First-principles data

| crystal | symmetry | case | theory | remark | theoretical band-gap energy [eV] | experiment |
|---|---|---|---|---|---|---|
| β-GaSe | P63/mmc | -0.75% biaxial strain in the (0001) plane | r2SCAN0 | - | 2.74 | unstrained GaSe (P63/mmc): band gap = 2.0 eV |
| 6H-SiC | - | P63mc configuration 1 prior to optimization | HSE06@PBE | - | 2.97 | band gap = 3.0 eV (6H, 300 K) |
| AgGaOS | No. 160 | - | BLYP | - | 0.00 | - |
| Al4SeS3 | P3m1 | - | HSE06@PBE | - | 2.01 | - |
| KPrH2 | P-3m1 | - | DFT-PBE | - | 0.00 | - |
| AlIn3N2As2 | No. 6 | -2.25% uniaxial deformation along [100], cell otherwise fixed | PBE+D3(BJ) | - | 0.00 | - |
| CdSn5O6 | No. 99 | - | DFT (LDA) | - | 0.22 | - |
| TaW3Ag | No. 8 | [001] axis strained uniaxially by -2% | DFT-PBE | - | 0.00 | - |
| Si4GeSn3 | No. 8 | -1.5% biaxial strain parallel to (001) | DFT-r2SCAN | - | 0.00 | - |
| LaLuO3 | No. 156 | -2.4% biaxial strain parallel to (0001), zero out-of-plane strain | GW (G0W0@PBE) | doubtful: the result may have an error that comes from the set-up or the analysis | 4.36 | unstrained LaLuO3 (perovskite, Pnma): optical gap = 5.6 eV |
| SnSi7 | No. 160 | - | GFN1-xTB (tight binding) | doubtful: the gap is so narrow that the bands may be crossed or inverted | 0.12 | - |
| HfPtS4 | - | two-dimensional crystal, biaxially strained in plane by +1% | HSE03 | - | 1.50 | - |